First-principles data

Formula, Symmetry, Case, Theory, Result, expt.
KRbFBr, #47, at 2 GPa, DFT (PBEsol), calculated bandgap 4.67 eV, -
AgCo2, #164, -, DFT (r2SCAN), density of states within about 0.2 eV of the Fermi energy 0.576 states/eV per atom; Fermi-surface average of v_F 4.690 10⁵ m/s; spin polarization near the Fermi level -56.42 %; maximum spin magnetic moment on a single atom 1.918 μB, -
merenskyite (PdTe2), -, +2% uniaxial strain along [1-100], DFT (r2SCAN), mean atomic volume 25.2 Å^3/atom, "unstrained PdTe2 (P-3m1): volume 23.90 Å³/atom (113 K, diffraction)"
Mn2CoNiGe2, #187, -1.5% biaxial strain in the (0001) plane, DFT (PBEsol), (0001) out-of-plane strain 0.951 %, -
W3MoGeSi7, #8, -, WC, density of states within about 0.4 eV of the Fermi energy 0.142 states/eV per atom, -
Hg3Sb, #47, -, DFT (PBE), density of states within about 0.2 eV of the Fermi energy 0.380 states/eV per atom; Fermi-surface average of v_F 10.88 10⁵ m/s, -
Cu2CoSnSe4, #121, -, DFT (r2SCAN), magnetic moment 0.35 μ_B/atom, -
SrCuN, #194, -, DFT (PBE), isotropic shear modulus μ (Hill approximation) 40.43 GPa; polycrystalline Young's modulus (Hill) 104.4 GPa; elastic stiffness coefficient c11 142.8 GPa; elastic stiffness coefficient c12 77.97 GPa; elastic stiffness coefficient c13 44.01 GPa; elastic stiffness coefficient c33 136.0 GPa, -